First-principles data

MoSTe [No. 186] | vdW-DF | E_f: -0.5 eV/atom
CdHgZnTe3 [Imm2] | Stillinger-Weber (force field) | mean atomic volume: 32 Å^3/atom
rock-salt TiN, +5.4% shear strain between [110] and [001] | WC | calculated bandgap: 0.0 eV [measured: unstrained TiN (rock-salt (B1), Fm-3m): band gap 0 eV (a metal, no gap)]
Sn3PtS8 [No. 12] | LDA | E_f: -0.6 eV/atom
Fe3InO6 [No. 146], on the lattice of Fe3GaO6 | PBE (remark: doubtful) | calculated bandgap: 0.4 eV
Sc6FeSb2 [No. 189] | PBEsol | mean atomic volume: 21 Å^3/atom [measured: volume 21.81 Å³/atom (diffraction)]
TaNb2VO10 [Pm], at 4.5 GPa | r²SCAN | direction-averaged hole mass m_h (harmonic mean): 2.167 m0
brannerite-type CdV2O6 [C2/m] | AM05 | direction-averaged hole mass m_h (harmonic mean): 1.127 m0